Computed values

1. niobium carbide (space group P-6m2), on the lattice of NbN: DFT (PBE) K0 340 GPa [experimental value: unstrained NbC (Fm-3m): bulk modulus = 300 GPa (room-temperature experiment of Brown et al. 1966)]
2. LiIn (space group R-3m): MACE-MPA-0 (machine-learned potential) energy per atom referenced to the Fd-3m structure 75.38 meV/atom
3. ZrTaC2 (space group P4/mmm), +1.6% biaxial strain in the (001) plane: DFT (r2SCAN) DOS within ~0.2 eV of EF 0.271 states/eV per atom, Fermi velocity averaged over the Fermi surface 7.965 10⁵ m/s
4. TiCoIrAl (space group Pmmm), -1% biaxial strain in the (010) plane: DFT (PBE) lattice parameter along the a axis 3.266 Å, cell parameter along the b axis 4.073 Å, c-axis lattice parameter 4.036 Å, calculated density 10.08 g/cm³, mean NN distance 2.596 Å, distance from aluminum to the closest atom in its first coordination shell 2.596 Å
5. face-centered cubic hafnium: WC volume 21.7 A^3/atom [experimental value: Hf (P63/mmc): volume = 22.38 Å³/atom (diffraction)]
6. zinc indium telluride (space group I-4), -1% biaxial strain in the (001) plane: PET-OMAD-S (machine-learned potential) strain energy per atom 0.843 meV/atom, average in-plane normal stress (+ tensile, − compressive) -0.433 GPa
7. spinel cobalt rhodite: DFT (PBEsol) (remark: doubtful: the gap is so narrow that the bands may be inverted) harmonic average of the effective mass of holes over crystal directions 0.580 m_0
8. W₂Mo₂S₇Se (space group P3m1), -1% biaxial strain in the (0001) plane: PBE+D3(BJ) lattice parameter along the a axis 3.135 Å, c-axis lattice parameter 24.44 Å, calculated density 6.889 g/cm³, mean NN distance 2.408 Å, distance from selenium to the closest atom in its first coordination shell 2.520 Å, d_max from Se to its first coordination shell 2.520 Å
9. Sc₂TaNbO₈ (space group P2): DFT (PBEsol) (remark: without LO-TO splitting) highest optical phonon frequency at Γ 814 cm-1
10. SiO2 (space group P213): r2SCAN+rVV10 theoretical band-gap energy 6.40 eV [experimental value: SiO2 (quartz, P3121): band gap = 9.0 eV (approximate)]
11. NiZnZrO₄ (space group C2): PBE+U lattice parameter along the a axis 8.802 Å, cell parameter along the b axis 9.053 Å, c-axis lattice parameter 8.562 Å, β (conventional cell) 90.10 deg
12. Mg2SSe (space group P3m1): DFT (PBEsol) min. optical phonon freq. at Γ (imag. as negative) 43.81 cm-1
13. ordered Si₀.₅Ge₀.₅ (space group Imm2), +1% biaxial strain in the (010) plane: PET-OMAD-S (machine-learned potential) volume 21.5 A^3/atom
14. BaCaHf₂O₆ (space group P4mm), P4mm order with 33% unlike pairs: optB88-vdW (remark: doubtful: it includes the strain energy of another functional's geometry) energy relative to the I4mm ordering 9.634 meV/atom
15. BeZn₃S₄ (space group P3m1): PET-MAD-S 1.6+D3(BJ) (machine-learned potential) volume 18.0 A^3/atom
16. NaLi₂H₃ (space group P-3m1), +2% uniaxial strain along [11-20], other dimensions held: DFT (PBEsol) static dielectric constant κ 13.2
17. fcc iridium (space group Fm-3m): DFT (PBEsol) K0 390 GPa [experimental value: bulk modulus = 383 GPa (fcc, powder, 300 K, diamond-anvil cell x-ray diffraction)]
18. ordered Al₀.₅In₀.₅N (space group Cm): DFT (PBEsol) (remark: doubtful) harmonic average of the effective mass of holes over crystal directions 0.798 m_0
19. ordered W₀.₅Mo₀.₅S₂ (space group Cm), -2.4% biaxial strain in the (100) plane: GFN1-xTB (tight binding) (remark: doubtful) electron effective mass 0.90 m_0
20. RbNiZn₃F₉ (space group P-6c2): PBE+U magnetic moment 0.14 μB/atom
21. Ru5NiGe3Si3 (space group Imm2), +2.4% uniaxial strain along [010], other dimensions held: DFT (r2SCAN) DOS within ~0.4 eV of EF 0.404 states/eV per atom, strain energy per atom 6.930 meV/atom, uniaxial stress (+ tensile, − compressive) 7.082 GPa
22. YCu4Al8 (space group I4/mmm), +3% uniaxial strain along [110], other dimensions held: DFT (PBE) mean NN distance 2.660 Å, distance from aluminum to the closest atom in its first coordination shell 2.589 Å, d_max from Al to its first coordination shell 3.219 Å
23. Ga₅Al₃As₄Sb₄ (space group Cm), +2% uniaxial strain along [100], other dimensions held: DFT (LDA) theoretical band-gap energy 0.00 eV
24. ordered Ge₁.₅Si₁.₅N₄ (space group C2), -1.2% biaxial strain in the (010) plane: DFT (PBE) d_max from Ge to its first coordination shell 1.874 Å, strain along the (010) plane normal 1.276 %
25. ordered AlP₀.₅As₀.₅ (space group P3m1): MACE-MPA-0+D3(BJ) (machine-learned potential) volume 21.4 A^3/atom
26. Nd₂PdO₄ (space group I4/mmm): SevenNet-0 (machine-learned potential) (remark: without LO-TO splitting) highest optical phonon frequency at Γ 452 cm-1
27. GeSi4C4Sn (space group Imm2), +3% biaxial strain in the (001) plane, other dimensions held: DFT (PBE) (remark: doubtful: the k-mesh, or the interpolation on it, may be too coarse) DOS within ~0.2 eV of EF 0.140 states/eV per atom
28. elpasolite Cs2LiYCl6 (space group Fm-3m), +1% biaxial strain in the (110) plane, other dimensions held: DFT (PBE) mean NN distance 2.876 Å, distance from yttrium to the closest atom in its first coordination shell 2.653 Å, d_max from Y to its first coordination shell 2.653 Å
29. NbOsO₄ (space group Cmmm), +1% uniaxial strain along [100]: DFT (r2SCAN) ⟨ε⊥⟩ -0.354 %
30. Sr₂BiTaO₆ (space group Pmm2), at 4 GPa: DFT (r2SCAN) (remark: doubtful) harmonic average of the effective mass of holes over crystal directions 1.171 m_0
31. TiGe₃O₈ (space group C2/m), +1% biaxial strain in the (010) plane: DFT (PBE) electron effective mass 1.22 m_0
32. α-HFeO₂, +1% biaxial strain in the (010) plane: PBEsol+U harmonic average of the effective mass of holes over crystal directions 1.381 m_0, maximum site-projected spin moment 4.167 Bohr magnetons [experimental value: unstrained HFeO2 (α (goethite), Pnma): ordered moment = 4 μB (for Fe)]